- Y6CAs2S3 in C2/m, No. 12: PBEsol volume 21 Å³/atom
- SrBi2S4 in R-3m, No. 166: HSE06+D3(BJ) volume 25 Å³/atom
- ordered Al0.25In0.75S in Pm, No. 6: PBEsol volume 22 Å³/atom
- Co3RuAl2 in Cm, No. 8: HISS (remark: doubtful: the cell isn't fully relaxed) volume 13 Å³/atom
- C8H18N2O4 in C2/m, at 4 GPa: vdW-DF volume 7 Å³/atom; vs experimental value: C8H18N2O4 (C2/m) at ambient pressure: volume = 8.38 Å³/atom (298 K, diffraction)
- Ni3AgCuAl3 in Pmm2: r²SCAN volume 13 Å³/atom
- Ti3V2N4 in C2/m, No. 12: PBEsol volume 10 Å³/atom
- C6H10ClNPbS2 in P-1, No. 2: r2SCAN+D3(BJ) volume 12 Å³/atom
- MgHgZnSe3 in P63mc, at 6 GPa: PBEsol volume 24 Å³/atom
- VMn2Ge in P4/mmm, No. 123, (100) plane strained biaxially by +1.2%: PBEsol volume 12 Å³/atom
- NbMo3Se7Te in P3m1: r2SCAN+D3(BJ) volume 21 Å³/atom
- SbGa3N4 in Cm, No. 8: r²SCAN volume 16 Å³/atom